Calculations on SrHg2InBi in C2/m with hybrid DFT (HSE06) (remark: doubtful: it includes the strain energy of another functional's geometry) yield a formation energy from the elements of -0.39 eV atom⁻¹.
With DFT (PBEsol), we obtain for ZnZr₂N in Cmcm, #63 a θD from elastic constants of 464.9 K.
With DFT (PBEsol), we obtain for a (11-20) film of ScVB4 (about 8 Å thick, with Ti for the outermost Sc) a vacuum work function of 5.09 eV.
With WC, we obtain for the (010) surface of Hf2NbAl in Cmcm (14.8 Å film) (remark: doubtful: it includes the strain energy of another functional's geometry) a surface formation energy of 2.17 J m-2.
Calculations on MgSn3 in I4/mmm with hybrid DFT (HSE06) yield an average DOS within approximately ±0.4 eV of the Fermi level of 0.452 states/eV per atom.
Calculations on CdCs₂AsH(010) surface in P2₁/m, #11 (t_film = 4.5 Å) with DFT-LDA (remark: doubtful: it includes the strain energy of another functional's geometry) yield a surface formation energy of 0.31 J m-2.
With hybrid DFT (HSE06), we obtain for AuRhBa₂N in P4/mmm, #123 an average DOS within approximately ±0.4 eV of the Fermi level of 0.342 states/eV per atom, a shear modulus (VRH average) of 29.83 GPa, an aggregate Young's modulus Y (VRH) of 77.33 GPa, a single-crystal elastic constant C11 of 96.83 GPa, a single-crystal elastic constant C12 of 27.22 GPa and a single-crystal elastic constant C13 of 28.28 GPa.
With HLE16, we obtain for a slab model of the (100) surface of MgBaAsF (~11 Å thick, indexed on the ordered crystal's axes, outermost As replaced by Sb) a calculated lowest direct band-gap energy E_dir of 1.438 eV.
With hybrid DFT (HSE06), we obtain for Mn substituting for Pt (MnPt) (site 1 of 3) in GaZn₃Pt₄Sr₂ in C222, #21 (1/12 substitution) an average DOS within approximately ±0.4 eV of the Fermi level of 0.332 states/eV per atom, a spin polarisation in the vicinity of the Fermi level of -2.99 %, a M_tot per cell of 4.356 Bohr magnetons and a largest local magnetic moment (spin contribution) of 4.476 Bohr magnetons.
With DFT (r2SCAN), we obtain for InNaK₂I₄ in P2/m, #10 a formation energy from the elements of -1.45 eV atom⁻¹.
Calculations on Sn substituting for Ga (next to 1 As, 2 P and 1 Sb) in Ga3PAsSb in Pmn21 (1 in 12) with DFT (r2SCAN) (remark: doubtful) yield a substitution energy E_sub of 1.44 eV.
Calculations on AlZnNi₄Hf₂ in P3̄m1, #164 with r2SCAN+rVV10 yield a cell volume per atom of 14.0 Å³/atom.
With DFT (PBEsol), we obtain for Zn₆Ag₅Au in C2/m, #12 a cell volume per atom of 15.2 Å³/atom.
With DFT (PBEsol), we obtain for a slab model of the (110) surface of BiMnO₄ (~8 Å thick, indexed on the ordered crystal's axes, outermost O replaced by Se) a calculated electronic band gap of 0.00 eV.
With vdW-DF, we obtain for 9R lithium(0001) surface (t_film = 5.0 Å) a vacuum work function of 2.88 eV. Experiment gives Li (Im-3m) a work function of 2.93 eV.
Calculations on a neutral Sc vacancy (VSc) in Ru₃HfSc₂ in P4/mmm, #123 (24-atom supercell) with hybrid DFT (HSE06) yield an average DOS within approximately ±0.4 eV of the Fermi level of 0.528 states/eV per atom.
Calculations on Ni₂Co(001) surface in C2/c, #15 (t_film = 12.0 Å) with DFT (PBEsol) yield a surface formation energy of 2.39 J m-2.
With hybrid DFT (HSE06), we obtain for Au₃Pt(100) surface in I4/mmm, #139 (t_film = 8.2 Å) a calculated electronic band gap of 0.00 eV.
With DFT (r2SCAN), we obtain for In substituting for Al (InAl) in AlSc₂ in P6₃/mmc, #194 (with 25% indium) an average DOS within approximately ±0.4 eV of the Fermi level of 1.042 states/eV per atom.
With DFT (r2SCAN), we obtain for a neutral Cr vacancy (VCr) (site 2 of 2) in CrRbI₃ in P1̄, #2 (30-atom supercell) a M_tot per cell of 18 Bohr magnetons and a largest local magnetic moment (spin contribution) of 3.748 Bohr magnetons.
Calculations on LaLuB4C4 in P4/m with SCAN (remark: doubtful: it includes the strain energy of another functional's geometry) yield an alloy formation enthalpy from the P4/mbm parent compounds LuB₂C₂ and LaB₂C₂ of 37.34 meV atom⁻¹.
With r2SCAN+rVV10, we obtain for GeBi₄S₇ in Cm, #8 a length of lattice vector a of 13.10 Å, a b-axis lattice constant of 3.954 Å and a length of lattice vector c of 11.89 Å.
Calculations on wolframite-type indium niobate with DD-RSH-CAM yield a calculated electronic band gap of 5.75 eV.
Calculations on a neutral Cr-on-As antisite in Cr3As in Pm-3n (32-atom cell) with DFT (PBEsol) yield an average outward displacement of the defect's nearest neighbors of -0.019 Å and a largest displacement of a host atom of 0.021 Å.